{"formula": "SnGe7", "sg": "I-42m", "xc": "PBE", "lattice constant a [Å]": 5.882, "lattice constant c [Å]": 11.73}
{"formula": "Sn4Tl2AgCuP8", "sg": "C2", "xc": "HSE06+D3(BJ)", "remark": "doubtful: it includes the strain energy of another functional's geometry", "energy of mixing from CuTlSn2P4 and AgTlSn2P4 in the I-4 structure [meV/atom]": 4.436}
{"formula": "Pt3HfS3Se5", "sg": "Pm", "case": "2D sheet, number of layers: 2", "xc": "HSE06", "remark": "doubtful", "ionization potential [eV]": 5.9}
{"formula": "MgSn", "case": "(100) film, about 11 Å thick (on the ordered crystal's own axes), with Ca for the outermost Mg", "xc": "LDA", "work function [eV]": 2.9}
{"formula": "Ga4P3N", "sg": "P-43m", "case": "Si substituting for N, 1 of 4 replaced", "xc": "RPBE", "remark": "doubtful", "density of states within about 0.4 eV of the Fermi level [states/eV per atom]": 0.136}
{"formula": "Al6SbAs5(10-10) surface", "sg": "P31m", "case": "film thickness 6.1 Å", "xc": "HSE06@PBE", "calculated band gap [eV]": 1.4}
{"formula": "Zn2GaAl3O8", "sg": "P1", "case": "neutral O vacancy (site 7 of 8), 28-atom cell", "xc": "PBEsol", "mean outward shift of the defect site's first shell of neighbours [Å]": -0.134, "largest shift of a host atom [Å]": 0.221}
{"formula": "wolframite-type scandium orthoniobate(001) surface", "sg": "P2/c", "case": "film thickness 5.1 Å", "xc": "PBEsol", "electron affinity [eV]": 4.1}
{"formula": "MoH", "sg": "P42/mmc", "xc": "PBEsol", "lattice constant a [Å]": 2.934, "lattice constant c [Å]": 4.296}
{"formula": "ordered Rb0.25Na0.75O3", "sg": "I-42m", "xc": "PBE", "density [g/cm³]": 2.478, "mean distance to the nearest neighbour [Å]": 1.686, "lattice constant a [Å]": 8.337, "lattice constant c [Å]": 6.679, "mean distance from Na to its 8 nearest neighbours [Å]": 2.651, "mean distance from Rb to its 8 nearest neighbours [Å]": 3.024}
{"formula": "Ti3Sr2BaO9", "sg": "P-3m1", "xc": "PBE", "volume [Å³ per atom]": 13}
{"formula": "MoVN2(10-10) surface", "sg": "P-3m1", "case": "film thickness 7.2 Å", "xc": "r2SCAN", "mean distance to the nearest neighbour [Å]": 2.024, "distance between the film's outermost nuclei [Å]": 6.102, "shortest distance between two atoms [Å]": 1.961}
{"formula": "Zn2Cu5(001) surface", "sg": "C2/m", "case": "film thickness 11.6 Å", "xc": "PBEsol", "density of states within about 0.2 eV of the Fermi level [states/eV per atom]": 0.337}
{"formula": "SnCdLi(11-20) surface", "sg": "P63/mmc", "case": "film thickness 4.8 Å", "xc": "PBEsol", "work function [eV]": 4.1}
{"formula": "gamma-lithium aluminium oxide", "case": "neutral O interstitial, 32-atom supercell", "xc": "HSE03", "calculated widest gap near the Fermi level [eV]": 5.979, "calculated gap between filled and empty levels [eV]": 5.979}
{"formula": "TlI", "case": "sheet", "xc": "PBEsol", "ionization potential [eV]": 5.4}
{"formula": "AlBi2ScO6", "sg": "R-3", "case": "Sn substituting for Bi, 1 of 8 replaced", "xc": "PBEsol", "calculated widest gap near the Fermi level [eV]": 0.996, "calculated gap between filled and empty levels [eV]": 0.179}
{"formula": "rutile TiO2", "sg": "P42/mnm", "case": "(100) surface, 9.2 Å film", "xc": "PBE+U", "ionization potential [eV]": 7.7, "experimental value": "TiO2 (P42/mnm): ionisation energy = 7.36 eV (single crystal, (001) face, photoelectron spectroscopy)"}
{"formula": "VNbTiN3", "sg": "C2", "xc": "rSCAN", "density of states within about 0.4 eV of the Fermi level [states/eV per atom]": 0.543}
{"formula": "galena (lead monosulfide)", "sg": "Fm-3m", "xc": "PBEsol", "calculated gap between filled and empty levels [eV]": 0.198, "calculated widest gap near the Fermi level [eV]": 0.202, "experimental value": "band gap = 0.4 eV (bulk)"}
{"formula": "Ni2Co3(001) surface", "sg": "C2/m", "case": "film thickness 11.6 Å", "xc": "PBEsol", "work function [eV]": 4.6}
{"formula": "ordered In0.5Ga0.5N", "sg": "P-4m2", "xc": "PBE", "calculated band gap [eV]": 0.4, "experimental value": "In0.5Ga0.5N (alloy, wurtzite, P63mc): band gap = 1.75 eV (film, 295 K, optical absorption)"}
{"formula": "P2Te3", "sg": "Pnma", "case": "(010) surface, 5.8 Å film", "xc": "PBEsol", "electron affinity [eV]": 4.5}
{"formula": "HfSnS4", "sg": "Cm", "xc": "MACE-MPA-0+D3(BJ) (machine-learned potential)", "volume [Å³ per atom]": 22}